Calculated properties

Q: What does DSH give for CaPb2Hf3O9 [Cmmm] (at 4.5 GPa) (remark: doubtful: differences from other cells or methods may come from unequal k-meshes, smearings or other settings)?
A: The calculated direct gap E_g,dir is 5.002 eV.

Q: What does PBEsol+D3(BJ) give for the lanthanum silver oxide La₃AgO₆ [No. 10] (in the La₃CuO₆ lattice)?
A: The calculated direct gap E_g,dir is 1.356 eV.

Task: estimate the PBEsol result for B₄NP₂As [No. 6] (remark: doubtful: the gap is so narrow that the bands may be crossed or inverted).
Answer: calculated direct gap E_g,dir 0.155 eV

Task: estimate the r2SCAN result for Rb₄Te₃Se [No. 6] (-1.5% (001) biaxial strain).
Answer: calculated direct gap E_g,dir 1.163 eV

Q: What does HSE06 give for the tin platinum sulfide SnPt₃S₈ [No. 12] (in the SnPt₃Se₈ lattice)?
A: The calculated direct gap E_g,dir is 1.939 eV.

Q: What does rev-vdW-DF2 give for CaPbTl₂Se₂Br₂ [No. 160]?
A: The calculated direct gap E_g,dir is 1.293 eV.

Q: What does HSE06+D3 give for C₁₆H₁₁BrO [No. 14]?
A: The calculated direct gap E_g,dir is 2.760 eV and the m_h* (harmonic average over directions) is 4.396 m_e.

Task: estimate the r2SCAN result for Cs2Rb2KCuAs2 [R-3m] (on the lattice of Cs2Rb2KCuSb2).
Answer: calculated direct gap E_g,dir 0.573 eV

Task: estimate the LDA result for C₂HCl₅ [No. 62] (+2.4% [001] uniaxial strain, lateral dimensions fixed).
Answer: calculated direct gap E_g,dir 4.476 eV

Q: What does HSE06 give for the tin germanide SnGe₁₁ [No. 21] ((010) plane strained biaxially by -1.5%, remaining dimensions unchanged)?
A: The calculated direct gap E_g,dir is 0.626 eV.

Q: What does HSE06 give for B₅P₂Bi₂Sb [No. 160]?
A: The calculated direct gap E_g,dir is 1.040 eV.

Q: What does RS-DDH give for BaSiCl₆ [No. 225]?
A: The calculated direct gap E_g,dir is 6.402 eV.

Q: What does r2SCAN give for α-Bi₂O₃ [No. 14] (+2% uniaxial deformation along [100])?
A: The calculated direct gap E_g,dir is 2.923 eV.
In experiments on unstrained Bi2O3 (β, tetragonal, P-421c), the band gap is 2.58 eV.

Task: estimate the HSE06 result for SrZrTeO₆ [No. 149].
Answer: calculated direct gap E_g,dir 4.714 eV

Q: What does r2SCANh give for Y2InGaAl3Sb7 [Cm] (remark: doubtful)?
A: The calculated direct gap E_g,dir is 0.602 eV.

Task: estimate the GFN1-xTB (tight binding) result for ZrW₂MoSe₃S₅ [No. 6] (+1% [100] uniaxial strain, lateral dimensions fixed) (remark: doubtful: it relaxed to a cell whose proportions differ from the given one's by over 8%).
Answer: calculated direct gap E_g,dir 0.116 eV

Task: estimate the PBEsol result for BaRhO₆Br [No. 149] (remark: doubtful: two programs disagree under PBEsol).
Answer: calculated direct gap E_g,dir 0.524 eV

Q: What does B3LYP give for KIn₃Sb₂Te₂ [No. 115]?
A: The calculated direct gap E_g,dir is 1.103 eV.

Q: What does mTASK give for the scandium aluminum gallium nitride ScAl₂Ga₂N₅ [No. 119]?
A: The calculated direct gap E_g,dir is 3.760 eV.

Q: What does r2SCAN+SOC give for Ca2GeTe4 [P21/m]?
A: The calculated direct gap E_g,dir is 0.249 eV.

Task: estimate the HSE06 result for B₅NPAs₃ [No. 44].
Answer: calculated direct gap E_g,dir 1.113 eV

Q: What does r2SCAN+rVV10 give for the tin hydride SnH₄ [No. 15]?
A: The calculated direct gap E_g,dir is 5.670 eV.

Task: estimate the r2SCAN result for YTaO4 [I41/a] (at 20 GPa).
Answer: calculated direct gap E_g,dir 5.006 eV
In the lab, YTaO4 (C2/c) at ambient pressure shows a band gap of 5.0 eV (transmittance).

Q: What does r2SCAN give for CsPbGeO₃F [No. 187]?
A: The calculated direct gap E_g,dir is 3.655 eV.